Computed values

compound, space group, system, experiment, method, remark, K0 [GPa]
Ta2Zr2C3Si, "R3m, rhombohedral", -, -, PET-OMAD-S (machine-learned potential), -, 199
potassium bromide, "Pm-3m, cubic", -, "bulk modulus 17 GPa (CsCl structure, high-pressure phase, equation-of-state fit extrapolated to zero pressure, high-pressure X-ray diffraction)", PBEsol, -, 19
CsCl-type VMn, -, -, -, PBEsol, -, 265
TiNbS4, "P-4m2, tetragonal", -, -, MACE-MPA-0 (machine-learned potential), -, 105
LiRuN, "P63mc, hexagonal", -, -, PBE, -, 101
dhcp Al, P63/mmc, -, Al (Fm-3m): bulk modulus 72 GPa (approximate value), r2SCAN+rVV10, -, 93
CoCu3Al3, "R3m, rhombohedral", -, -, EAM (force field), doubtful: it relaxed to a cell whose proportions differ from the given one's by over 8%, 90
Cu2AgAl2, R-3m, -, -, PET-OMat-S (machine-learned potential), -, 111
AgZn, "Pm-3m, cubic", on the lattice of AgCd, -, PBE, -, 23
WB4, Immm, -, "WB4 (hexagonal hP10, P63/mmc): bulk modulus 262.5 GPa (single crystal, 295 K, single-crystal X-ray diffraction under pressure to 54 GPa)", PET-OMat-S (machine-learned potential), -, 267
InGa2Sb2As, Cm, -, -, PET-MAD-S 1.6 (machine-learned potential), -, 50
Fe6PtNi, P4/mmm, -, -, PET-OMat-S (machine-learned potential), doubtful: it relaxed to a cell whose proportions differ from the given one's by over 8%, 135
PdRu3, "Pm-3m, cubic", -, -, PET-OMat-S (machine-learned potential), -, 264
Zn8SnSiGe2, "I4/mmm, tetragonal", -, -, PET-OMat-S (machine-learned potential), -, 54
CuBiO3, R-3c, -, -, PBE, -, 94
VNbSi2, R-3m, -, -, PET-OMat-S (machine-learned potential), -, 152
Pt4S7Te, "R3m, rhombohedral", -, -, MACE-MPA-0 (machine-learned potential), -, 54
Sc3InN4, "P4/mmm, tetragonal", -, -, r2SCAN, -, 205
KNaP2O6, "R3, rhombohedral", -, -, SevenNet-0 (machine-learned potential), -, 42
Ga4Sb3Bi, "Cc, monoclinic", -, -, PET-OMat-S+D3(BJ) (machine-learned potential), -, 47
wurtzite gallium(III) antimonide, "P63mc, hexagonal", -, "GaSb (zincblende, F-43m): bulk modulus 56 GPa", LDA, -, 56
ZnAlPS, R3m, -, -, PBEsol, -, 81
ScAl3N4, "Pm-3m, cubic", -, -, PBEsol, -, 242
MgLu2Ga, "Fm-3m, cubic", -, -, r2SCAN+rVV10, -, 59
CrTiHfN3, "P3m1, trigonal", -, -, MACE-MPA-0 (machine-learned potential), -, 245
TiNb2CN2, "P3m1, trigonal", -, -, PET-OMAD-S (machine-learned potential), -, 280
SnN, "Fm-3m, cubic", -, -, MACE-MPA-0 (machine-learned potential), -, 155
rock-salt niobium(IV) carbide, "Fm-3m, cubic", -, "bulk modulus 307 GPa (initial value from lattice parameter compression, shock-based marker pressure scale, high-pressure X-ray diffraction)", PBE, -, 302
zinc(II) oxide, "F-43m, cubic", -, "ZnO (wurtzite, P63mc): bulk modulus 139 GPa (low-temperature limit)", PBEsol+D3(BJ), -, 152
AlIn2N3, P-3m1, -, -, r2SCAN, -, 209
hexagonal lanthanum(III) oxide, "P-3m1, trigonal", -, bulk modulus 113 GPa (A-type hexagonal), r2SCAN, -, 122
Hf3InN4, "Pm-3m, cubic", -, -, PBEsol, -, 242